| formula | space group | system | functional | remark | result | experiment |
|---|---|---|---|---|---|---|
| rhombohedral GeSe | R3m | - | rev-vdW-DF2 | - | lattice constant a 3.951 angstrom; lattice constant c 10.21 angstrom; theoretical density 5.473 g/cm^3; mean nearest-neighbour distance 2.664 angstrom; mean interlayer spacing ⟨d⟩ 3.402 angstrom | c = 10.01 Å (powder XRD); GeSe (Pnma): density = 5.6 g/cm³ |
| Ge3SiO8 | P2/m | - | r²SCAN+D3(BJ) | - | calculated largest energy gap near the Fermi level 2.480 eV; calculated HOMO-LUMO gap 2.480 eV | - |
| MgZnO2 | P3m1 | (11-20) surface, 6.5 Å film | PBEsol | - | ionization energy 5.73 eV | - |
| AuAl | - | (100) film, about 13 Å thick | r2SCAN | - | work function φ 4.41 eV | - |
| ordered PbZr0.5Ti0.5O3 | Amm2 | (010) facet, film 8.0 angstroms in thickness | LDA | doubtful: it includes the strain energy of another functional's geometry | specific surface energy 1.07 J m-2 | - |
| inverse perovskite Ca3OPb | - | - | PBE+D3(BJ) | doubtful | Hill shear modulus 46.00 GPa; E_Hill 108.7 GPa; elastic constant C11 106.3 GPa; elastic constant C12 32.06 GPa; elastic constant C44 53.11 GPa; polycrystalline Poisson's ratio ν (Hill average) 0.181 | - |
| LaSbTe | P4/nmm | (100) facet, film 6.5 angstroms in thickness | PET-MAD-S 1.6 (machine-learned potential) | - | specific surface energy 0.95 J m-2 | - |
| ordered Ge0.5Si1.5C3 | Cm | point defect Ga_Si (site 3 of 3), x_Ga = 16.7% | r2SCAN | - | mean density of states in a window of roughly ±0.4 eV centred on EF 0.076 states/eV per atom | - |
| MoSTe | P3m1 | - | PBE+D3(BJ) | - | mean density of states in a window of roughly ±0.4 eV centred on EF 0.124 states/eV per atom | - |
| IrTe2 | C2/m | - | PBE | - | lattice constant a 20.16 angstrom; cell length b 4.063 angstrom; lattice constant c 5.418 angstrom; theoretical density 10.05 g/cm^3; mean nearest-neighbour distance 2.657 angstrom; conventional-cell β 90.36 deg | a = 19.945, b = 3.996, c = 5.313 Å (powder XRD, on the paper's own axes); IrTe2 (P-3m1): density = 10.3 g/cm³ (X-ray density) |
| MnFe2Pd3Ni6 | Pm | - | PET-OMat-S (machine-learned potential) | - | atomic volume 12.4 Å3/atom | - |
| ordered Sn0.5Si0.5S0.5Te1.5 | - | freestanding sheet | r2SCAN | doubtful | work function φ 5.05 eV | - |
| AlAs3Ga4InP3 | P1 | - | PET-OMat-S (machine-learned potential) | - | bulk modulus B 64 GPa | - |
| ordered MoS1.5Se0.5 | P-3m1 | neutral point defect V_Mo (next to 6 S), 36-atom host supercell | rSCAN | doubtful: the moment doesn't fit the electron count, so bands are partly filled on this k-mesh | calculated HOMO-LUMO gap 0.000 eV | - |
| ordered Mg0.4Zn0.6O | R3m | - | HSE06@PBE | - | calculated largest energy gap near the Fermi level 2.933 eV; calculated HOMO-LUMO gap 2.933 eV | Mg0.4Zn0.6O (alloy, wurtzite, P63mc): optical gap = 4.35 eV (film, 298 K, approximate, excitonic absorption edge, barrier layers, optical transmittance) |
| ordered Cd0.6Hg0.4S | R3m | neutral point defect S_Hg (site 2 of 2), 30-atom supercell, referenced to the pure elements | PBEsol | - | formation enthalpy 2.19 eV | - |